First-principles data

crystal, space group, case, experiment, method, remark, result
hexagonal nickel(II) selenide, -, "(101̄0) surface plane, 6.3 Å slab", -, DFT (PBE), -, N(E) within ~0.2 eV of EF 0.680 states/eV per atom
orthorhombic TiVNbHfO₈, Pmmm, -, -, DFT (PBEsol), -, enthalpy of formation -3.0 eV/atom
MgZn4O5, Cm, -, -, PBE+D3(BJ), doubtful: it includes the strain energy of another functional's geometry, enthalpy of formation -1.7 eV/atom
BeSiCS, -, ultrathin sheet, -, DFT (PBE), doubtful, IP 4.9 eV
ilmenite-type MgGeO3, R-3, "neutral H interstitial, 40-atom cell", "undoped MgGeO3 (Pbca): optical gap 5.68 eV (polycrystal, 295 K, diffuse reflectance)", PW91, -, calculated max. energy gap near EF 3.525 eV; calculated E_gap (HOMO-LUMO) 0.000 eV
orthorhombic HfTi₂CN₂, Imm2, "(010) surface plane, 4.3 Å slab", -, DFT (PBE), -, N(E) within ~0.2 eV of EF 0.438 states/eV per atom
trigonal Si₂CGe, P3m1, "Sn_{Ge} center, site fraction 1/9", -, r2SCAN meta-GGA, -, energy of substitution 1.7 eV
anatase (titania), -, "(110) surface plane, 5.3 Å slab", -, DFT (PBEsol), -, mean NN distance 1.813 Å; slab thickness d between the centres of the outermost atoms 4.363 Å; smallest interatomic separation 1.786 Å
CdAg, -, "film with its surfaces parallel to the (112̄0) planes, about 8 Å thick, with copper in place of the outermost silver", -, DFT (PBEsol), -, mean NN distance 2.686 Å; vertical distance between the top and bottom atoms 6.004 Å; separation between a replacement atom and the closest atom in the rest of the thin film 2.552 Å
monoclinic Ca₄SeS₃O₁₂, Pm, -, -, MACE-MPA-0 (machine-learned potential), -, transverse acoustic velocity vT in polycrystalline form 2.995 km s⁻¹; elastic-constant Debye temperature TD 409.3 K
β-silicon nitride, -, -, Si3N4 (amorphous): band gap 5.0 eV (stoichiometric), DFT-LDA, -, calculated max. energy gap near EF 4.138 eV; calculated E_gap (HOMO-LUMO) 4.138 eV
WO3, P-421m, "Nb substituting for W, 1 in 8", undoped WO3 (P21/c): band gap 2.7 eV (indirect), WC, -, calculated max. energy gap near EF 1.116 eV; calculated E_gap (HOMO-LUMO) 0.000 eV
α-cristobalite-like CO2, P41212, "(001) surface, 5.6 Å film", -, DFT (PBEsol), -, EA 3.7 eV
orthorhombic NiCoGe₂, Pmc2₁, "(010) surface plane, 17.8 Å slab", -, DFT (PBE), -, surface energy per unit area 1.8 J/m^2
orthorhombic VTaB₄, Immm, -, -, PET-OMAD-S (machine-learned potential), -, bulk modulus K 259 GPa
orthorhombic Li₄Mg₂SiSn, Cmm2, "Sb_{Sn} center, site fraction 1/4", -, DFT (PBEsol), -, a 9.137 Å; b 9.128 Å; unit cell dimension c 6.671 Å; average nearest-neighbor distance at the 14-coordinate dopant site 3.095 Å; per-atom volume change ΔV/V0 0.501 %
MoW₂S₆, -, ultrathin sheet, -, DFT (PBE), -, IP 5.7 eV
orthorhombic GaTeCl, Pnnm, -, "a = 5.852, b = 14.466, c = 4.082 Å (diffraction, on the paper's own axes); GaTeCl (phase not stated): density 4.17 g/cm³", PBE+D3(BJ), -, a 5.828 Å; b 14.30 Å; unit cell dimension c 4.100 Å; mass per unit volume 4.525 g/cm3; mean NN distance 2.355 Å; average interlayer distance d 7.150 Å
orthorhombic NiCoFe, Imm2, "Bᵢ⁰ center, 27-atom supercell, referenced to the pure elements", -, SevenNet-0 (machine-learned potential), -, E_form 0.0 eV
triclinic Ga₂Al₃InN₆, P1, -, -, DFT (PBE), -, calculated Eg 2.4 eV
orthorhombic Nb₂TaBaO₆, Amm2, "Nbᵢ⁰ center, 30-atom supercell, referenced to the pure elements", -, DFT-LDA, -, E_form 1.8 eV
tetragonal GaHf₂, I4/mcm, -, -, r2SCAN meta-GGA, -, enthalpy of formation -0.5 eV/atom
Sc2S3, C2/m, "(010) surface, 16.4 Å film", -, DFT (PBEsol), -, surface energy per unit area 0.6 J/m^2
tetragonal ordered In₀.₅Al₀.₅N, I4̄2d, "(110) surface plane, 6.6 Å slab", -, rev-vdW-DF2, -, IP 5.4 eV